Formula, Space group, System, Method, Remark, Average volume per atom [A^3/atom], measured
AlBN2, Pmma, -, r2SCAN+rVV10, -, 11.6, -
orthorhombic Al1 Bi1 S1, Cmc21, -, DFT (PBEsol), -, 26.8, -
rhombohedral Ni3 Te4, R-3m, at 15 GPa, DFT (PBEsol), -, 17.3, -
L12 VPd3, -, +4.5% uniaxial strain along [001], BEEF-vdW, -, 15.4, unstrained VPd3 (I4/mmm): volume = 14.34 Å³/atom (diffraction)
orthorhombic Cd1 Cu2 Se4 Sn1, Pmm2, -, r2SCAN meta-GGA, -, 24.7, Cd1 Cu2 Se4 Sn1 (I-42m): volume = 24.26 Å³/atom (diffraction)
orthorhombic Co1 Fe2 Ge8 Ni1, Immm, -, SevenNet-0 (machine-learned potential), -, 17.1, -
zinc-blende WC, -, -, BEEF-vdW, -, 13.0, "WC (P-6m2): volume = 10.38 Å³/atom (300 K, diffraction)"
monoclinic O6 Sb2 Zn1, C2/m, at 15 GPa, PET-OMat-S (machine-learned potential), -, 11.3, O6 Sb2 Zn1 (P42/mnm) at ambient pressure: volume = 11.19 Å³/atom (diffraction)
orthorhombic Ge1 Se2 Sn1, Pmc21, -, r2SCAN+rVV10, -, 25.3, -
CdZn6Se7, R3m, -0.75% biaxial strain in the (0001) plane, Stillinger-Weber (force field), -, 23.2, -
Hf3Te2, I4/mmm, -, r2SCAN+D3(BJ), -, 24.6, -
cubic Pb1 S1, Pm-3m, -, DFT (PBEsol), -, 22.9, "Pb1 S1 (Fm-3m): volume = 25.86 Å³/atom (120 K, diffraction)"
trigonal Al2 Mg2 Se5, P-3m1, at 1 GPa, HSE06+D3, -, 22.5, -
TiCr2S6, C2/m, +1.5% uniaxial strain along [010], r2SCAN+rVV10, -, 18.0, -
rhombohedral Cu6 Pb1, R-3m, -, PET-OMAD-S (machine-learned potential), -, 13.7, -
Nb6MnMg, Pm-3, -, MACE-MPA-0 (machine-learned potential), -, 17.8, -
monoclinic Ag2 Hf1 Rb2 Te4, C2/m, -1% biaxial strain in the (001) plane, r2SCAN meta-GGA, -, 31.8, -
rhombohedral Ba3 O9 W2, R-3m, at 6 GPa, r2SCAN meta-GGA, -, 13.6, Ba3 O9 W2 (R-3c) at ambient pressure: volume = 14.80 Å³/atom (diffraction)
monoclinic Ca2 Ga1 Pt2 Sn3, Cm, at 1.5 GPa, r2SCAN meta-GGA, -, 21.4, -
C7H4Cl2O, P21, -1.5% biaxial strain in the (001) plane, r2SCAN+D3(BJ), -, 12.1, "unstrained C7H4Cl2O (P21): volume = 12.56 Å³/atom (120 K, diffraction)"
hexagonal Ge1 K1 P1, P63mc, -, PET-MAD-S 1.6 (machine-learned potential), -, 25.2, -
orthorhombic As1 B1 Zr2, Cmcm, -, PET-OMAD-S (machine-learned potential), -, 16.2, -
C4H12P10S8, P-1, -, rVV10, -, 16.5, -
orthorhombic As2 Cs1 Mg3 P1 Zn1, Pmm2, -1.5% biaxial strain in the (010) plane, DFT (PBEsol), -, 24.0, -
rhombohedral Cr1 N4 Ta2 Ti1, R3m, -, HSE06 hybrid DFT, doubtful, 9.9, -
orthorhombic Al1 Nb2 Ni5, Pmmm, -, r2SCAN meta-GGA, -, 12.8, -
tetragonal Cl1 Cs1 F1, I4/mmm, -, DFT (PBEsol), -, 27.8, -
Co2Sn3, R-3c, -, PET-OMat-S (machine-learned potential), -, 19.7, -
rhombohedral C7 Ta4 Zr3, R3m, -, DFT (PBEsol), -, 11.7, -
orthorhombic Al6 P1 Sb5, Pmmm, at 6 GPa, r2SCAN meta-GGA, -, 19.3, -
tetragonal Bi1 La1, P4/mmm, at 3 GPa, DFT (PBEsol), -, 29.5, -
monoclinic Ir1 Mn2 O4, P2/m, -, HSE06 hybrid DFT, -, 11.2, -